Calculated properties

## ordered Cd$_{0.8}$Mg$_{0.2}$S$_{0.2}$Te$_{0.8}$ [R3m, rhombohedral]
PBEsol+D3(BJ) results
calculated band gap E$_g$: 0.4 eV

## AlBNAs [Pmm2, orthorhombic]
PET-MAD-S 1.6 (machine-learned potential) results
lowest Γ-point phonon frequency excluding acoustic modes (imaginary reported as negative): 189.0 cm⁻¹

## InAg$_4$Sr [F$\bar{4}$3m, cubic]
HSE06 results
remark: doubtful: it includes the strain energy of another functional's geometry
heat of formation: -0.2 eV/atom

## SrZrAg2Zn2 [P-3m1]
HSE06 results
V/N: 23 Å³/atom

## LiYPdPb [F-43m]
PBEsol results
bulk modulus B$_0$: 84 GPa

## corundum-type Ti$_2$O$_3$ [R$\bar{3}$c, rhombohedral]
PET-OMat-S (machine-learned potential) results
V/N: 11 Å³/atom
observed: volume = 10.44 Å³/atom (diffraction)

## Mg2Zn3S5 [I-4m2]
PET-OMAD-S (machine-learned potential) results
V/N: 21 Å³/atom

## CoMn3Ni4 [P4/mmm], +1.6% uniaxial strain along [110]
PBEsol results
remark: not the ground state
cell parameter a: 2.435 Å
c lattice constant: 14.23 Å
mass per unit volume: 9.025 g/cm³
⟨d$_{NN}$⟩: 2.435 Å
shortest Mn nearest-neighbour distance: 2.435 Å
maximum distance from Mn to its first-shell neighbors: 2.494 Å